- ordered Ba0.5Sr0.5MnSnSb in No. 38: GGA-PBEsol cell volume per atom 26.7 Å^3/atom
- KAlTe2 in No. 140: HISS cell volume per atom 32.6 Å^3/atom
- Al6P2AsSb3 in P3m1, -1.5% biaxial strain in the (11-20) plane: r²SCAN cell volume per atom 24.7 Å^3/atom
- ordered In0.2Al0.8P0.2As0.8 in No. 8: GGA-PBEsol cell volume per atom 23.3 Å^3/atom
- BeZn2SeS2 in No. 156: r²SCAN cell volume per atom 18.9 Å^3/atom
- Pb3SeTe2 in No. 71, -1% equibiaxial strain in (001): GFN1-xTB (tight binding) cell volume per atom 28.3 Å^3/atom
- CsHO in No. 36: MACE-MPA-0 (machine-learned potential) cell volume per atom 20.3 Å^3/atom
- ordered W0.5Mo0.5Si0.5Ge1.5 in No. 8, +1% [100] uniaxial strain: LDA cell volume per atom 14.3 Å^3/atom
- SrHfO3 in No. 167: PET-OMat-S (machine-learned potential) cell volume per atom 13.9 Å^3/atom
- orthorhombic tridymite (SiO2) in C2221: non-SCC DFTB (tight binding) cell volume per atom 13.9 Å^3/atom [expt.: volume 15.08 Å³/atom (diffraction)]
- ordered Zn0.25Hg0.75S in No. 215: GGA-PBEsol cell volume per atom 23.8 Å^3/atom
- CdAlSbSe in No. 160: r²SCAN cell volume per atom 29.0 Å^3/atom
- ordered Zn0.5Cd0.5Ge0.5Si0.5As2 in No. 82: HISS cell volume per atom 23.0 Å^3/atom
- NiPdZn10 in C2/m: GGA-PBEsol cell volume per atom 13.3 Å^3/atom
- AgSnF6 in No. 2: PET-OMAD-S (machine-learned potential) cell volume per atom 15.3 Å^3/atom [expt.: volume 14.73 Å³/atom (diffraction)]
- Hg3S2Te in No. 156: optB88-vdW+U cell volume per atom 29.9 Å^3/atom
- HfNb3C4 in No. 65: PET-OMat-S (machine-learned potential) cell volume per atom 11.7 Å^3/atom
- ScHf2N3 in No. 164: HISS+SOC cell volume per atom 11.4 Å^3/atom
- wurtzite BeTe, +1.5% equibiaxial strain in (11-20): r²SCAN cell volume per atom 23.2 Å^3/atom
- Sc2MgO4 in No. 160: TM cell volume per atom 12.3 Å^3/atom
- anti-ReO3 Cu3N, +0.8% equibiaxial strain in (110): MACE-MPA-0 (machine-learned potential) cell volume per atom 14.0 Å^3/atom [expt.: unstrained Cu3N (Pm-3m): volume 13.87 Å³/atom (diffraction)]
- Ti2TaGe2Si4 in C222: HSEsol cell volume per atom 14.3 Å^3/atom
- 2H-WSe2: r2SCAN+D3(BJ) cell volume per atom 20.5 Å^3/atom [expt.: volume 20.15 Å³/atom (diffraction)]
- PtIr2Cu3 in No. 187, +0.75% equibiaxial strain in (0001): r2SCAN-L cell volume per atom 13.8 Å^3/atom